First-principles data

## CoPdPt4 (space group #123)
r²SCAN results
mean atomic volume: 14.6 A^3/atom

## AlCo2Ti3 (space group #123)
MACE-MPA-0 (machine-learned potential) results
mean atomic volume: 14.3 A^3/atom

## AlO3Y (space group #62)
HSE06 results
mean atomic volume: 10.1 A^3/atom
experiment: AlO3Y (P63/mmc): volume = 12.34 Å³/atom (diffraction)

## FNa3Te (space group #221)
PET-MAD-S 1.6 (machine-learned potential) results
mean atomic volume: 19.9 A^3/atom

## ZrCrMo5P4 (space group Amm2)
r²SCAN results
remark: doubtful
mean atomic volume: 14.7 A^3/atom

## HfZrTi2Te6 (space group Pm)
SOGGA results
mean atomic volume: 24.6 A^3/atom

## LaLu2S6Sc (space group #31)
PET-OMAD-S (machine-learned potential) results
mean atomic volume: 22.2 A^3/atom

## HfGaTl2 (space group Fmmm)
r²SCAN results
mean atomic volume: 21.6 A^3/atom

## AlGaLa2O6 (space group #14)
HSE06 results
mean atomic volume: 11.3 A^3/atom

## BiMg6Sn5 (space group #71)
r²SCAN+D3(BJ) results
mean atomic volume: 23.5 A^3/atom

## Sc2SnGeSb2Te8 (space group Pm)
rev-vdW-DF2 results
mean atomic volume: 30.6 A^3/atom

## Pb2HfZr5O14 (space group Pm)
SevenNet-l3i5+D3(BJ) (machine-learned potential) results
mean atomic volume: 15.0 A^3/atom